First-principles data

The point defect V_Se^0 in Zn2SSe (P-4m2) (32 atoms per supercell) was studied in PBEsol, where its calculated widest gap near the Fermi level equals 1.872 eV and its calculated gap between filled and empty levels equals 1.872 eV.

Within LDA, the point defect V_P^0 in Al3PAs2 (I-4m2) (30 atoms per supercell) is found to have a calculated widest gap near the Fermi level of 1.052 eV and a calculated gap between filled and empty levels of 0.000 eV.

Within r²SCAN+rVV10, SnPtS4 (P-3m1) is found to have a calculated widest gap near the Fermi level of 0.747 eV and a calculated gap between filled and empty levels of 0.747 eV.

ScGaAl6N8 (C2/m) was studied in PBEsol, where its calculated widest gap near the Fermi level equals 2.561 eV and its calculated gap between filled and empty levels equals 2.561 eV.

Within HSE06@PBE, a two-dimensional crystal of WSSe (in-plane strain ε_xx = ε_yy = -1%) is found to have a calculated widest gap near the Fermi level of 2.316 eV and a calculated gap between filled and empty levels of 2.316 eV.

A neutral Li-on-Ta antisite in Li2TaNbO6 (R3) (40-atom cell) was studied in WC, where its calculated widest gap near the Fermi level equals 3.341 eV and its calculated gap between filled and empty levels equals 0.018 eV.

Measurements on SnO2 (P42/mnm) find a band gap of 3.5 eV (n-type electrode). The point defect Ga_Sn in tin(IV) oxide (SnO2) (P3_121) (dopant: Ga, 16.7%) was studied in HSE06, where its calculated widest gap near the Fermi level equals 2.573 eV, its calculated gap between filled and empty levels equals 2.573 eV, its net spin moment of the cell equals 1 μB and its largest spin moment on one atom equals 0.463 μB.

As measured, undoped CdZnSe2 (alloy, F-43m) has a band gap of 2.1 eV (experimental value quoted from Adachi's 2009 compilation). Within LDA, As substituting for Se (next to 1 Cd and 3 Zn) in CdZnSe2 (P3m1) (1 in 18) is found to have a calculated widest gap near the Fermi level of 0.626 eV and a calculated gap between filled and empty levels of 0.000 eV.

Within r2SCAN, C substituting for P in Ga3PAs2 (P3m1) (under +0.5% of biaxial strain in the (0001) plane ({111} on the underlying cubic axes), 1 in 4) is found to have a calculated widest gap near the Fermi level of 0.651 eV and a calculated gap between filled and empty levels of 0.000 eV.

Within PBEsol, the point defect P_O in NiK2O2 (I4/mmm) (-1% biaxial strain in the (001) plane, 1/10 doping) is found to have a calculated widest gap near the Fermi level of 0.218 eV and a calculated gap between filled and empty levels of 0.000 eV.

Within PBE, the point defect Si_N (site 4 of 6) in Al3Sc2GaN6 (Amm2) (sublattice concentration 1/12) is found to have a calculated widest gap near the Fermi level of 0.691 eV and a calculated gap between filled and empty levels of 0.000 eV.

The point defect N_O (site 6 of 9) in rhombohedral alite (C3S) (sublattice concentration 1/15) was studied in LDA, where its calculated widest gap near the Fermi level equals 3.375 eV and its calculated gap between filled and empty levels equals 0.000 eV.

Within HSE06, zinc silicon nitride (ZnSiN2) (R3m) is found to have a calculated widest gap near the Fermi level of 1.957 eV and a calculated gap between filled and empty levels of 1.957 eV.

Within PBEsol+D3(BJ), the point defect Zn_Al (site 3 of 5) in Al5P2As3 (R3m) (sublattice concentration 1/15) is found to have a calculated widest gap near the Fermi level of 0.987 eV and a calculated gap between filled and empty levels of 0.000 eV.

Experimentally, undoped SrTe (Fm-3m) has a smallest direct gap of 3.6 eV (optical spectroscopy). Within r2SCAN, Ba substituting for Sr in rock-salt SrTe (Fm-3m) (1 in 16) is found to have a calculated widest gap near the Fermi level of 2.156 eV and a calculated gap between filled and empty levels of 2.156 eV.

The point defect Au_Pb (site 2 of 4) in Pb4Mg2S5Se (P3m1) (sublattice concentration 1/12) was studied in r²SCAN+rVV10, where its calculated widest gap near the Fermi level equals 0.950 eV and its calculated gap between filled and empty levels equals 0.000 eV.

Experimentally, undoped Se (P3121) has a band gap of 1.85 eV (300 K). The point defect Cu_i^0 in elemental selenium (Se) (P3_121) (27 atoms per supercell) was studied in PBE+D3(BJ), where its calculated widest gap near the Fermi level equals 0.271 eV and its calculated gap between filled and empty levels equals 0.000 eV.

Within PBE0, the point defect V_Te^0 in ZnCdSeTe (P3m1) (36 atoms per supercell) is found to have a calculated widest gap near the Fermi level of 2.793 eV and a calculated gap between filled and empty levels of 2.793 eV.

Within r²SCAN+rVV10, the point defect Pb_In (next to 1 In and 3 Se) in a sheet of GaIn3Se3S (dopant: Pb, 8.33%) is found to have a calculated widest gap near the Fermi level of 1.352 eV and a calculated gap between filled and empty levels of 0.000 eV.

Measurements on undoped GeS2 (phase not stated) find a band gap of 3.4 eV. Within revPBE+D3(BJ), the point defect O_i^0 in germanium disulphide (GeS2) (P4_2/nmc) (24 atoms per supercell) is found to have a calculated widest gap near the Fermi level of 1.057 eV and a calculated gap between filled and empty levels of 1.057 eV.

Within PBE, the point defect I_S (next to 1 Pt and 2 Zr) in a sheet of PtZrS2Se2 (dopant: I, 25%) is found to have a calculated widest gap near the Fermi level of 0.221 eV and a calculated gap between filled and empty levels of 0.000 eV.

As measured, Mg0.2Zn0.8O (wurtzite, P63mc) has a band gap of 3.58 eV (film, 300 K, UV-Vis transmittance and reflectance). Zn4MgO5 (R3m) was studied in HSE06@PBE, where its calculated widest gap near the Fermi level equals 2.642 eV and its calculated gap between filled and empty levels equals 2.642 eV.

When undoped Si (diamond cubic, Fd-3m) is measured, the band gap is 1.1 eV. The point defect Sb_Si in elemental silicon-I (dopant: Sb, 3.12%) was studied in r2SCAN, where its calculated widest gap near the Fermi level equals 0.687 eV and its calculated gap between filled and empty levels equals 0.000 eV.

RbCsO6Cl2 (R3m) was studied in HSE06@PBE, where its calculated widest gap near the Fermi level equals 6.972 eV and its calculated gap between filled and empty levels equals 6.972 eV.

Within HSE06@PBE, the point defect Se_I (4-fold site) in Pb2RbI5 (I4/mcm) (dopant: Se, 5%) is found to have a calculated widest gap near the Fermi level of 1.650 eV, a calculated gap between filled and empty levels of 1.100 eV, a net spin moment of the cell of 1 μB and a largest spin moment on one atom of 0.320 μB.

InGaMgO4 (R3m) was studied in HSE06, where its calculated widest gap near the Fermi level equals 3.755 eV and its calculated gap between filled and empty levels equals 3.755 eV.

Within HSEsol, Sb substituting for Mg in MgCdTe2 (P3m1) (1 in 9) is found to have a calculated widest gap near the Fermi level of 1.528 eV, a calculated gap between filled and empty levels of 0.000 eV and a largest spin moment on one atom of 0.036 μB.

Within LDA, molybdenite (molybdenum(IV) sulfide) (P6_3/mmc) is found to have a calculated widest gap near the Fermi level of 0.797 eV and a calculated gap between filled and empty levels of 0.797 eV.

Within HSE06@PBE, the point defect Se_S^0 (site 1 of 2) in In4TeSe2S (P3m1) (48 atoms per supercell) is found to have a calculated widest gap near the Fermi level of 0.754 eV and a calculated gap between filled and empty levels of 0.754 eV.

CdMg3SeTe3 (Pmm2) was studied in PBEsol, where its calculated widest gap near the Fermi level equals 1.616 eV and its calculated gap between filled and empty levels equals 1.616 eV.

A neutral Hg vacancy (next to 1 S and 3 Se) in Hg2Zn2S3Se (P3m1) (32-atom cell) was studied in PBEsol, where its calculated widest gap near the Fermi level equals 0.392 eV and its calculated gap between filled and empty levels equals 0.000 eV.

Within r²SCAN+D3(BJ), the point defect P_Se (site 4 of 7) in Sn4SSe7 (Pm) (sublattice concentration 1/14) is found to have a calculated widest gap near the Fermi level of 0.524 eV and a calculated gap between filled and empty levels of 0.000 eV.